Computed values

According to RPBE, iron dibromide (P-3m1) (remark: it relaxed far from the starting structure) has a net magnetization of 1.3 μB/atom. When it is measured, the saturation moment per atom is 1.416 μB (in a saturating field, 4.2 K, magnetization above the metamagnetic transition at 3.15 T). According to r2SCANh, zircon-type ytterbium vanadate has a net magnetization of 0.2 μB/atom.